Crystal; Space group; Case; Theory; Remark; Cell volume per atom [A^3/atom]; measured
MnLaSi2; Cmcm; -; PBEsol; -; 18.0; volume 18.86 Å³/atom (293 K, diffraction)
C7H8Se; P21; -; r²SCAN+D3(BJ); -; 10.6; -
Fe3Ir; P63/mmc; -; r²SCAN; -; 11.0; -
Ga4Ti2Hf; Immm; -; SevenNet-0 (machine-learned potential); doubtful: it relaxed to a cell whose proportions differ from the given one's by over 8%; 17.1; -
AgCu3Ni6Ca2; Imm2; uniaxial strain ∥ [001]: +0.75%; SOGGA; -; 14.0; -
InAl4P4As; R3m; -; PET-OMat-S (machine-learned potential); -; 22.4; -
TaW2S2Se4; P3m1; at 1 GPa; HSE06+D3(BJ); -; 18.9; -
Sb3S3O2; I4/mmm; -3% biaxial strain parallel to (001); r²SCAN+D3(BJ); -; 18.0; -
Zr3In2Ga; P4/mmm; -0.75% uniaxial strain along [100]; PBEsol; -; 20.1; -
La2MgBaO5; Immm; -; PBEsol+D3; -; 15.1; -
MgMoNbC; P-3m1; -; r²SCAN; -; 15.2; -
Fe2YSrO5; P4/mmm; -; r²SCAN; -; 12.2; -
MnS2; P42/mnm; -; PBEsol; -; 15.6; MnS2 (Pa-3): volume 18.76 Å³/atom (diffraction)
sodium yttrium oxide; R-3m; -; r²SCAN+rVV10; -; 13.6; NaYO2 (C2/c): volume 13.62 Å³/atom (diffraction)
ordered W0.75Mo0.25Si2; Cmmm; +1.2% biaxial strain parallel to (010); PBEsol; -; 13.6; -
Pd2Ru3Sc6; Immm; -; SevenNet-l3i5 (machine-learned potential); -; 18.7; -
Ti4CoCu8Al3; P4/mmm; at 8 GPa; HSE06; doubtful: the cell isn't fully relaxed; 13.0; -
BaS; Pm-3m; at 6 GPa; PBEsol; -; 24.6; BaS (Fm-3m) at ambient pressure: volume 32.58 Å³/atom (diffraction)
Sc2Al2B3N7; Imm2; -; PBEsol; -; 9.2; -
Ti12CO3N2; Cmm2; -; r²SCAN; -; 12.4; -
NbZnAgO4; I-4; +1.5% biaxial strain parallel to (001); PBEsol; -; 16.2; -
InB5P3Sb3; P3m1; -; r²SCAN-L; -; 17.2; -
V2WC; Cmcm; -; MACE-MPA-0 (machine-learned potential); -; 11.5; -
NiPd2Fe4Mn; P4/mmm; uniaxial strain ∥ [100]: -1.2%; PBEsol; -; 12.3; -